Simulation summary

crystal; symmetry; method; shear modulus [GPa]; Young's modulus [GPa]; lab value
TaIrB3; No. 63; r²SCAN; 160; 412; -
Li4Fe3CrO8; No. 115; r²SCAN+U; 97; 237; -
W7Zn; No. 229; r²SCAN; 131; 342; -
Co3Al2Si; No. 164; r²SCAN; 118; 298; -
cubic samarium(III) oxide; -; PBEsol; 56; 149; "Young's modulus = 183 GPa (cubic); Sm2O3 (C2/m): shear modulus = 54.8 GPa (polycrystal, room-temperature moduli extrapolated linearly to zero porosity)"
Mg3Ni3Al2; R-3m; r²SCAN; 58; 147; -
Mg2Pd4InSn; No. 166; r²SCAN; 40; 108; -
V2Tc; No. 65; r²SCAN; 97; 257; -